* FeCo3 (space group P-6m2, no. 187): GGA-PBEsol calculated electronic band gap 0.00 eV
* eta-AuSn4 (space group Ccce, no. 68): r²SCAN+rVV10 calculated electronic band gap 0.00 eV
* AlInO3 (space group R3c, no. 161), (11-20) surface plane, slab thickness = 5.2 Å: GGA-PBEsol calculated electronic band gap 1.66 eV
* Si2CN4 (space group Aea2, no. 41), (100) surface plane, slab thickness = 5.5 Å: GGA-PBE calculated electronic band gap 3.54 eV
* Mo, (001) film, about 11 Å thick, with Ti for the outermost Mo: GGA-PBEsol calculated electronic band gap 0.00 eV
* PbSnBr6 (space group R3, no. 146), sheet, thickness 1 layer: GGA-PBE calculated electronic band gap 1.78 eV
* Mg3Zn2O5 (space group Immm, no. 71), (001) surface plane, slab thickness = 15.1 Å: PBE0@PBE calculated electronic band gap 3.61 eV
* zirconium dioxide (space group Pca21, no. 29): HSE06@PBE calculated electronic band gap 5.90 eV [expt.: ZrO2 (P21/c): band gap 5.5 eV]
* OsSbS (space group P21/c), (001) surface, 8.7 Å film: HSE calculated electronic band gap 0.00 eV [expt.: bulk OsSbS (P21/c): band gap 1.2 eV (powder, 300 K, handbook value)]
* hafnium titanate (space group P2/c, no. 13), (001) surface plane, slab thickness = 10.1 Å: HSEsol calculated electronic band gap 3.71 eV [expt.: HfTiO4 (orthorhombic, Pbcn): optical gap 3.42 eV (film, annealed, indirect allowed transition, XPS Hf:Ti 0.38:0.62, optical absorption)]
* ZrSn3O8 (space group I-42m, no. 121): r²SCAN calculated electronic band gap 2.56 eV
* hexagonal Na3Bi (space group P63/mmc), (0001) surface, 4.8 Å film: r²SCAN calculated electronic band gap 0.58 eV [expt.: Na3Bi (6-layer polytype, P63/mmc): band gap 0.07 eV (film, 3 layers, 4.5 K, scanning tunnelling spectroscopy)]
* Zr2TiN3 (space group Immm, no. 71): DFT-LDA calculated electronic band gap 0.00 eV
* Pt3Al (space group I4/mcm, no. 140), (101) surface plane, slab thickness = 4.5 Å: GGA-PBE calculated electronic band gap 0.00 eV
* LiBeP (space group P4/nmm, no. 129), (100) surface plane, slab thickness = 7.2 Å: HSE06@PBE calculated electronic band gap 2.23 eV
* In4TeSeS2 (space group Pm): r²SCAN+D3(BJ) calculated electronic band gap 0.99 eV
* rocksalt rubidium fluoride (space group Fm-3m, no. 225), (001) surface plane, slab thickness = 5.7 Å: PBE+D3(BJ) calculated electronic band gap 4.72 eV [expt.: bulk RbF (rocksalt, Fm-3m): band gap 10.5 eV (80 K, direct, Γ15(3/2)-Γ1 interband threshold, optical absorption)]
* Si2GeSn (space group R3m, no. 160): PBE+D3 calculated electronic band gap 0.00 eV
* scandium aluminate (space group R3c, no. 161): PBE0 calculated electronic band gap 7.49 eV
* ferroelectric LiTaO3 (space group R3c): HSE calculated electronic band gap 5.37 eV [expt.: band gap 4.5 eV (UV absorption edge)]
* cesium hexaiodoplatinate (space group Fm-3m, no. 225), (111) surface plane, slab thickness = 19.5 Å: GGA-PBEsol calculated electronic band gap 0.49 eV [expt.: bulk Cs2PtI6 (Fm-3m): optical gap 1.3 eV (powder, UV-vis-NIR with integrating sphere)]
* NaAgSc2TeSe3 (space group Pmmm, no. 47): r²SCAN calculated electronic band gap 0.00 eV
* α-cristobalite silicon dioxide, (001) surface plane, slab thickness = 8.6 Å: HSE calculated electronic band gap 5.44 eV [expt.: bulk SiO2 (phase not stated): band gap 8.95 eV]
* TiNb2CN2 (space group P-3m1, no. 164), (10-10) surface plane, slab thickness = 5.4 Å: GGA-PBE calculated electronic band gap 0.00 eV
* CuPt-ordered In2PAs: HSE06@PBE calculated electronic band gap 0.73 eV
* In3Ga2As5 (space group Cm, no. 8), (11-20) surface plane, slab thickness = 8.4 Å: WC calculated electronic band gap 1.07 eV
* TiTaSi4 (space group Amm2), (010) surface, 7.1 Å film: PW91 calculated electronic band gap 0.00 eV
* germania, (101) film, ~7 Å thick: LAK calculated electronic band gap 3.08 eV
* InBN2 (space group P-4m2, no. 115): r²SCAN calculated electronic band gap 1.12 eV
* ScAlSi2O7 (space group C2, no. 5): r²SCAN calculated electronic band gap 5.16 eV
* NiCuAl2 (space group Cm), (010) surface, 7.3 Å film: r²SCAN calculated electronic band gap 0.00 eV
* GaB5Sb5As (space group Cm, no. 8): GGA-PBE calculated electronic band gap 0.00 eV